Computed values

At the GW (G0W0 from r2SCAN) level, Ba3Hf2O7 (I4/mmm) (+0.75% biaxial strain in the (100) plane) shows a calculated lowest direct bandgap of 5.152 eV.
At the HSE06 level, GaAl2As3 (P63mc, no. 186) shows a calculated lowest direct bandgap of 1.937 eV.
According to HSE06, AlBPSb (P3m1) has a calculated lowest direct bandgap of 1.843 eV.
When ScPb2NbO6 (alloy, Pm-3m) is measured, the band gap is 3.2 eV (optical absorption edge). At the evGW0@r2SCAN level, ScPb2NbO6 (Amm2, no. 38) shows a calculated lowest direct bandgap of 4.296 eV.
At the HSE06 level, RhPSe (P213, no. 198) shows a calculated lowest direct bandgap of 2.155 eV.
At the HSE12 level, B4NPAs2 (Pm, no. 6) shows a calculated lowest direct bandgap of 1.252 eV.
At the B3PW91 level, PbCl4 (C2/c, no. 15) (pressurized to 3 GPa) shows a calculated lowest direct bandgap of 2.951 eV.
According to OFR2, Hf2PtSe3STe2 (Cm, no. 8) ((001) plane strained biaxially by +2%) has a calculated lowest direct bandgap of 0.700 eV.
At the MN12-SX level, K4GaBr5 (I4) (+3% biaxial strain in the (001) plane) shows a calculated lowest direct bandgap of 4.258 eV.
At the HSE12s level, HfSeTe (P3m1, no. 156) ((0001) plane strained biaxially by +1%) shows a calculated lowest direct bandgap of 1.401 eV.
According to r2SCAN+D3(BJ), WMo3S8 (P-6m2) has a calculated lowest direct bandgap of 1.602 eV.
Experimentally, Ga0.25Al0.75N (alloy, wurtzite, P63mc) has a band gap of 5.25 eV (film, 300 K, deep-UV photoluminescence). At the PBEsol+D3(BJ) level, ordered Ga0.25Al0.75N (P-4m2, no. 115) (-3.6% (001) biaxial strain, out-of-plane dimension fixed) shows a calculated lowest direct bandgap of 3.378 eV.
According to HISS, tetragonal scheelite BiVO4 (I41/a, no. 88) ((110) plane strained biaxially by +1.5%) has a calculated lowest direct bandgap of 3.959 eV.
At the GW (G0W0 from r2SCAN) level, Ga8NP7 (P-4m2, no. 115) (same cell size and shape as Al8NP7) shows a calculated lowest direct bandgap of 1.464 eV.
At the HSE06 level, MgHgCdS3 (Imm2, no. 44) shows a calculated lowest direct bandgap of 2.037 eV.
According to PBEsol, CdZn2S3 (I-4m2, no. 119) ((001) plane strained biaxially by +3%) has a calculated lowest direct bandgap of 1.510 eV.
According to RS-DDH, NiPtO3 (R-3, no. 148) has a calculated lowest direct bandgap of 2.790 eV and a largest local magnetic moment (spin contribution) of 1.640 Bohr magnetons.
Experimentally, MnP4 (monoclinic 8-layer (8L), C2/c) has a band gap of 0.28 eV (single crystal, thermal gap, twice the resistivity activation energy, resistivity vs temperature). At the r2SCAN level, 2-MnP4 shows a calculated lowest direct bandgap of 0.719 eV.
At the HSE06 level, CsO3Cl (P21/m, no. 11) shows a calculated lowest direct bandgap of 7.417 eV.
According to TASK, MgZn5Se4Te2 (P31m) has a calculated lowest direct bandgap of 2.936 eV.
According to HSE06, RbIBr2 (R-3m, no. 166) has a calculated lowest direct bandgap of 3.259 eV, a hole effective mass (harmonic mean over directions) of 1.464 mₑ, a VRH shear modulus G of 2.06 GPa, a Young's modulus (Voigt–Reuss–Hill average) of 5.71 GPa, a stiffness matrix element C11 of 11.27 GPa and a stiffness matrix element C12 of 8.77 GPa.
At the evGW@r2SCAN level, AgHfVO5 (C2/c, no. 15) shows a calculated lowest direct bandgap of 5.214 eV.
According to DD-r2SCANH, Ca3SbBrCl2 (P4/mmm, no. 123) has a calculated lowest direct bandgap of 3.388 eV.
At the r2SCAN level, ordered Sc0.25Al0.75N (Amm2, no. 38) (uniaxial ε_[010] = -2.4%, ε⊥ = 0) shows a calculated lowest direct bandgap of 3.766 eV.
According to HSE06, Pb2HgSSe2 (P3m1, no. 156) has a calculated lowest direct bandgap of 1.256 eV.
At the rev-vdW-DF2 level, BaCaIn2Al2Te8 (P422, no. 89) (-3% (001) biaxial strain, out-of-plane dimension fixed) shows a calculated lowest direct bandgap of 0.934 eV.
At the HSE06 level, AgCuAl2S4 (I-4, no. 82) shows a calculated lowest direct bandgap of 3.035 eV.
At the HSE06 level, SrGeV2O8 (P-3) shows a calculated lowest direct bandgap of 4.910 eV.
Experiment gives unstrained GaS (P63/mmc) a smallest direct gap of 2.92 eV (modulated reflectance at room temperature). At the rSCAN level, beta-GaS (P63/mmc, no. 194) (+1% uniaxial deformation along [11-20]) shows a calculated lowest direct bandgap of 2.102 eV.
At the M11-L level, AuCoS2 (P63/mmc, no. 194) shows a calculated lowest direct bandgap of 1.944 eV.
According to BEEF-vdW, K2MgCdAs2 (P-4m2, no. 115) has a calculated lowest direct bandgap of 0.517 eV.
At the DD-PBE0 level, ScAlCO (P63mc, no. 186) shows a calculated lowest direct bandgap of 3.225 eV.